Simulation summary

evGW0@r2SCAN run on CdAg2GeTe2Se2 (C2), (100) plane strained biaxially by -0.75% finished: calculated electronic band gap = 0.60 eV
PBEsol+DMFT run on nickel oxide (R-3m), [11-20] axis strained uniaxially by -2.25% finished: calculated electronic band gap = 4.63 eV [lab value: unstrained NiO (R-3m): band gap = 3.5 eV (4 K, optical reflectivity)]
PBE0 run on CdPb3Te4 (Pmm2) finished: calculated electronic band gap = 1.16 eV
r²SCAN run on ordered Mg0.75Zn0.25O (C2/m), under 4.5 GPa finished: calculated electronic band gap = 4.25 eV
r²SCAN run on lanthanum(III) selenide (R-3c) finished: calculated electronic band gap = 2.70 eV [lab value: La2Se3 (I-43d): band gap = 2.3 eV]
PBEsol run on Al2Ga2ScN5 (R3m), (0001) plane strained biaxially by +0.5% finished: calculated electronic band gap = 2.52 eV
WC run on Ga2W (R-3m) finished: calculated electronic band gap = 0.00 eV
GW (G₀W₀@HSE06) run on titanium orthosilicate (I-4), (001) plane strained biaxially by +3% finished: calculated electronic band gap = 7.59 eV
HSE06 run on Be2Si2P3Sb (C2) finished: calculated electronic band gap = 1.37 eV
vdW-DF-C09 run on MgZn7O8 (P3m1), -3% biaxial strain in the (0001) plane finished: calculated electronic band gap = 1.12 eV
HSE06 run on NaSbSe2 (R-3m) finished: calculated electronic band gap = 1.14 eV [lab value: NaSbSe2 (Fm-3m): band gap = 1.3 eV (298 K, approximate)]
B1WC run on Ga5In3Se5S3 (P3m1), +1.5% (0001) biaxial strain, out-of-plane dimension fixed finished: calculated electronic band gap = 1.33 eV
HSE06 run on In2GaAsSb2 (P-4m2) finished: calculated electronic band gap = 0.19 eV
HSE06 run on tungsten tetraboride (P63/mmc) finished: calculated electronic band gap = 0.00 eV
GW (G₀W₀@PBEsol) run on ordered MgS0.5Te0.5 (I-42d), under 3 GPa finished: calculated electronic band gap = 3.94 eV
HSE06 run on Fe5Ge (P-3m1) finished: calculated electronic band gap = 0.00 eV